First-principles data

| Formula | Space group | Theory | Result | experiment |
|---|---|---|---|---|
| AgCs₂F₄ | Cmce, orthorhombic | PBE+D3 | a-axis lattice constant 14.357 Å; unit-cell edge length b 6.521 Å; c lattice constant 6.521 Å | - |
| Li₂SO₄·H₂O | P2₁, monoclinic | hybrid DFT (HSE06) | a-axis lattice constant 5.500 Å; c lattice constant 8.199 Å; lattice angle β 107.32 deg | a = 5.455, b = 4.869, c = 8.176 Å (diffraction, on the paper's own axes) |
| rock-salt CsF | - | DFT (r2SCAN) | a-axis lattice constant 6.029 Å | a = 6.01 Å (rock-salt, 298 K) |
| TiP-type MoC | - | hybrid DFT (HSE06) | a-axis lattice constant 3.004 Å; c lattice constant 10.470 Å | a = 2.932, c = 10.97 Å (γ′, hexagonal, x-ray diffraction) |
| rock-salt ThN | - | DFT (PBE) | a-axis lattice constant 5.176 Å | a = 5.167 Å (rocksalt) |
| trippkeite CuAs₂O₄ | - | r2SCAN0 | a-axis lattice constant 8.608 Å; c lattice constant 5.514 Å | a = 8.57 Å (trippkeite, X-ray powder diffraction) |
| cubic spinel In₂CdO₄ | - | HSEsol | a-axis lattice constant 9.109 Å | a = 9.115 Å (spinel) |
| wurtzite GaN | P6₃mc, hexagonal | r2SCAN+rVV10 | a-axis lattice constant 3.176 Å; c lattice constant 5.173 Å | a = 3.19, c = 5.19 Å (wurtzite, 300 K) |
| PdK₂Se₁₀ | Pbam, orthorhombic | r2SCAN0 | a-axis lattice constant 8.503 Å; unit-cell edge length b 16.769 Å; c lattice constant 11.066 Å | - |
| V₃LiO₈ | P2₁/m, monoclinic | r2SCAN+D4 | a-axis lattice constant 6.615 Å; unit-cell edge length b 3.540 Å; c lattice constant 11.698 Å; lattice angle β 104.54 deg | - |
| γ-Ag2WO4 | Fd-3m | DFT (PBEsol) | a-axis lattice constant 9.269 Å | a = 9.35 Å (powder) |
| hcp Ru | P6₃/mmc, hexagonal | PBE+D3 | a-axis lattice constant 2.699 Å; c lattice constant 4.262 Å | a = 2.704, c = 4.281 Å (hcp) |
| higher manganese silicide Mn₁₅Si₂₆ | - | vdW-DF2 | a-axis lattice constant 5.598 Å; c lattice constant 66.490 Å | a = 5.53 Å (approximate, common to the higher manganese silicides) |
| IrSi3 | P63mc | hybrid DFT (HSE06) | a-axis lattice constant 4.727 Å; c lattice constant 6.338 Å | a = 4.35, c = 6.63 Å (hexagonal) |
| LiFePO4 | Pnma | HSEsol | a-axis lattice constant 10.218 Å; unit-cell edge length b 5.950 Å; c lattice constant 4.647 Å | a = 10.332, b = 6.01, c = 4.692 Å (diffraction, on the paper's own axes) |
| InSb₂Se₄Br | C2/m, monoclinic | DFT (PBEsol) | a-axis lattice constant 20.740 Å; unit-cell edge length b 3.999 Å; c lattice constant 11.878 Å; lattice angle β 119.02 deg | a = 20.772, b = 4.002, c = 11.939 Å (293 K, X-ray diffraction, on the paper's own axes) |